Calculated properties

According to HSE, trigonal Cu3CsS2 (space group No. 164) has a calculated band gap of 2.68 eV.
At the vdW-DF3-opt2 level, monoclinic MoTe2 (space group No. 11) shows a calculated band gap of 0.00 eV. Experimentally, MoTe2 (P21/m) has a band gap of 0.01 eV (film, 1 layer, Arrhenius fit of resistance near charge neutrality).
At the HSE level, tetragonal ZnLa2BaTe5 (space group No. 140) shows a calculated band gap of 0.80 eV.
At the HSE level, tetragonal GaSbO4 (space group No. 113) shows a calculated band gap of 3.09 eV.
At the DD-r2SCANH with spin-orbit coupling level, CuGaSi2As4 (space group I-4) shows a calculated band gap of 0.96 eV.
According to HSE, monoclinic Sn23O44 (space group No. 10) has a calculated band gap of 0.19 eV.
At the PBE0 level, rhombohedral Sr4Be2Al6O27B8 (space group No. 155) shows a calculated band gap of 7.02 eV.
At the HSE level, rhombohedral PdNi3O8 (space group No. 166) shows a calculated band gap of 2.74 eV.